Simulation summary

1. ordered NbNiGe0.5Si0.5 (0 1 0) in Pmc2_1, film thickness 7.1 Å: HSE12 calculated band gap E_g 0.0 eV
2. Sc8Te11Se in C2: HSE06 calculated band gap E_g 0.7 eV
3. α-Rb2Te (0 1 0) in Pnma, film thickness 5.5 Å: PBEsol calculated band gap E_g 1.5 eV; vs expt.: bulk Rb2Te (phase not stated): band gap 3.3 eV
4. Na3Sr3AsPSb in P-6: PBEsol+D3 calculated band gap E_g 0.8 eV
5. cobalt nickel silicide Co2NiSi3 in P-3m1: LDA calculated band gap E_g 0.0 eV
6. CsRbLa2O4 in P-6m2, (11-20) surface, 5.6 Å film: r²SCAN calculated band gap E_g 1.8 eV
7. Pb3CdS2Se2 in R-3m: HISS+SOC calculated band gap E_g 0.7 eV
8. Sr4Sb2N (1 0 0) in I4/mmm, film thickness 5.0 Å: r²SCAN calculated band gap E_g 0.0 eV
9. potassium gold iodide K5AuI4 in I4/mmm, (1 1 0) face, film thickness 13.9 Å: HSE06 calculated band gap E_g 3.7 eV
10. In2AlBSb4 in Cm, (010) surface, 8.6 Å film: HSE06 calculated band gap E_g 1.1 eV
11. HfCo4Ge6 in I-42m: HISS calculated band gap E_g 0.0 eV
12. lanthanum cobalt nitride La6Co2N in C2/m, (1 1 0) face, film thickness 14.9 Å: HSE06 calculated band gap E_g 0.0 eV
13. LuPO4 (0 0 1) in I4_1/a, film thickness 8.2 Å: HISS calculated band gap E_g 7.6 eV; vs expt.: bulk LuPO4 (I41/amd): band gap 8.27 eV (approximate value)
14. SiC2N4 in Pn-3m: GW (G0W0@r2SCAN) (remark: doubtful: the step to a band edge, which was taken from another method's bands, may not hold here) calculated band gap E_g 6.4 eV
15. Cu-In compound Cu8In in I4/mmm, (1 0 0) face, film thickness 3.9 Å: HSE06 calculated band gap E_g 0.0 eV
16. RhCoAl2 in Fm-3m, (110) surface, 4.1 Å film: HSE06 calculated band gap E_g 0.0 eV
17. Fe-Co-Pt-Ni compound Fe3Co3Pt2Ni2 in P4mm, (1 1 0) face, film thickness 7.9 Å: HSE06 calculated band gap E_g 0.0 eV
18. MgZn3C4N8 in R-3m: DSH calculated band gap E_g 4.6 eV
19. ordered Sc0.4In0.6N (11-20) in R3m, film thickness 5.2 Å: HISS calculated band gap E_g 2.1 eV
20. Nb3ReSe8 in Cm: HSE06+D3(BJ) calculated band gap E_g 0.0 eV
21. CoPt3 in Pmmm, (110) surface, 8.8 Å film: PBEsol calculated band gap E_g 0.0 eV
22. Zr4CoIrPt2Cu4Al4 in I-42m: HISS calculated band gap E_g 0.0 eV
23. Zr3S in Cmcm, (010) surface, 15.0 Å film: HSE06 calculated band gap E_g 0.0 eV
24. Ga4Al5InP4Sb6 in Cm: HSE06 calculated band gap E_g 0.7 eV
25. anticotunnite Mg2Si (0 0 1), film thickness 16.0 Å: HISS calculated band gap E_g 0.0 eV; vs expt.: bulk Mg2Si (cubic): band gap 0.78 eV (indirect)
26. InSbSe3 in P3m1: r2SCAN+D3(BJ) calculated band gap E_g 0.6 eV; vs expt.: InSbSe3 (Pnma): band gap 0.92 eV (optical measurement)
27. Ti-Nb-Mo compound TiNb2Mo3 in Amm2, (0 1 0) face, film thickness 6.8 Å: HSE06 calculated band gap E_g 0.0 eV
28. sodium cadmium titanium oxide Na2CdTiO4 in I-4, (1 0 0) face, film thickness 7.6 Å: PBEsol calculated band gap E_g 2.2 eV
29. CuSbS2 (1 1 0) in C2/c, film thickness 4.9 Å: PBEsol calculated band gap E_g 0.6 eV; vs expt.: bulk CuSbS2 (phase not stated): band gap 1.55 eV (300 K, indirect, optical absorption)
30. CrMoCN (11-20) in P3m1, film thickness 5.6 Å: r2SCAN+rVV10 calculated band gap E_g 0.0 eV
31. magnesium silver indium selenide MgAgInSe3 in Cm: PBEsol calculated band gap E_g 0.2 eV
32. ScTiIr in P-62m, (10-10) surface, 3.8 Å film: HSE06 calculated band gap E_g 0.0 eV